{"compound": "orthorhombic TaGaO4", "space_group": "Pnc2, #30", "system": "neutral O_{i} defect, 24 atoms per supercell", "expt.": "undoped TaGaO4 (P2/c): band gap 4.61 eV (powder, diffuse reflectance)", "method": "DD-r2SCANH", "calculated widest gap near the Fermi level [eV]": 6.031, "calculated gap between filled and empty levels [eV]": 6.031}
{"compound": "HgZn3Te4", "space_group": "Pmm2", "method": "hybrid DFT (HSE06)", "calculated widest gap near the Fermi level [eV]": 1.431, "calculated gap between filled and empty levels [eV]": 1.431}
{"compound": "rhombohedral Sn2Rb2O3", "space_group": "R-3m, #166", "method": "TPSS", "calculated widest gap near the Fermi level [eV]": 1.151, "calculated gap between filled and empty levels [eV]": 1.151}
{"compound": "AgAlS2", "space_group": "R-3m", "system": "Cu substituting for Ag, 25% Cu", "expt.": "undoped AgAlS2 (chalcopyrite, I-42d): band gap 3.13 eV", "method": "revM06", "calculated widest gap near the Fermi level [eV]": 4.072, "calculated gap between filled and empty levels [eV]": 4.072}
{"compound": "scheelite-type ZrSiO4", "expt.": "ZrSiO4 (amorphous): band gap 6.0 eV", "method": "hybrid DFT (HSE06)", "calculated widest gap near the Fermi level [eV]": 6.037, "calculated gap between filled and empty levels [eV]": 6.037}
{"compound": "InAl3P4", "space_group": "P-4m2", "system": "Sn substituting for Al (site 1 of 2), 1 in 12", "method": "HLE17", "calculated widest gap near the Fermi level [eV]": 1.818, "calculated gap between filled and empty levels [eV]": 0.000}
{"compound": "SnI2O6F2", "system": "sheet", "method": "HISS", "calculated widest gap near the Fermi level [eV]": 6.038, "calculated gap between filled and empty levels [eV]": 6.038}
{"compound": "H2Cd2O3", "system": "neutral V_{H} defect in a sheet, 28 atoms per supercell", "method": "hybrid DFT (HSE06)", "calculated widest gap near the Fermi level [eV]": 1.148, "calculated gap between filled and empty levels [eV]": 1.118, "net spin moment of the cell [μB]": 1, "largest spin moment on one atom [μB]": 0.778}
{"compound": "cubic V2ZrO7", "space_group": "Pa-3, #205", "system": "Bi_{Zr} defect, on 1 of 4 sublattice sites", "expt.": "undoped V2ZrO7 (Pa-3): optical gap 2.05 eV (ceramic, 298 K, UV-vis absorption)", "method": "LDA+U", "calculated widest gap near the Fermi level [eV]": 1.954, "calculated gap between filled and empty levels [eV]": 0.000}
{"compound": "orthorhombic ZrSSe", "space_group": "Pmn2_1, #31", "expt.": "ZrSSe (P-3m1): band gap 1.46 eV (single crystal, n-type, approximate)", "method": "DD-RSH-CAM", "calculated widest gap near the Fermi level [eV]": 1.466, "calculated gap between filled and empty levels [eV]": 1.466}
{"compound": "orthorhombic CaF2", "system": "Er_{Ca} defect, on 1 of 8 sublattice sites", "expt.": "undoped CaF2 (Fm-3m): band gap 12.0 eV (298 K)", "method": "TM", "remark": "doubtful", "calculated widest gap near the Fermi level [eV]": 0.573}
{"compound": "corundum-type Ga2O3", "system": "B_{Ga} defect, on 1 of 16 sublattice sites", "expt.": "undoped Ga2O3 (α, corundum, R-3c): band gap 5.1 eV", "method": "DFT-PBEsol", "calculated widest gap near the Fermi level [eV]": 2.529, "calculated gap between filled and empty levels [eV]": 2.529}
{"compound": "orthorhombic Y2FrF7", "space_group": "Cmmm, #65", "system": "S_{F} defect (site 2 of 3), on 1 of 21 sublattice sites", "method": "DD-PBE0", "remark": "doubtful", "calculated widest gap near the Fermi level [eV]": 4.910}
{"compound": "monoclinic SnPb4S5", "space_group": "C2/m, #12", "expt.": "Pb0.8Sn0.2S (alloy, Pnma): band gap 1.22 eV (295 K, diffuse reflectance)", "method": "HISS", "calculated widest gap near the Fermi level [eV]": 0.665, "calculated gap between filled and empty levels [eV]": 0.665}
{"compound": "La3Au3Bi4", "space_group": "I-43d", "system": "Se substituting for Bi, 1 in 16", "method": "mTASK", "calculated widest gap near the Fermi level [eV]": 0.595, "calculated gap between filled and empty levels [eV]": 0.000}
{"compound": "trigonal ordered Sc0.125In0.125Al0.75N", "space_group": "P3m1, #156", "system": "neutral O_{i} defect, 48 atoms per supercell", "method": "DFT (LDA)", "calculated widest gap near the Fermi level [eV]": 1.545, "calculated gap between filled and empty levels [eV]": 1.545}